Calculated properties

| compound | space group | experimental value | method | result |
|---|---|---|---|---|
| enargite (Cu3AsS4) | - | smallest direct gap 1.44 eV (optical and photocurrent spectra) | hybrid DFT (HSE06) | calculated least direct gap 0.96 eV |
| Cs3Ta3O6(BO3)2 | P31m | - | DFT (r2SCAN) | shear modulus 72 GPa; Young's modulus 179 GPa |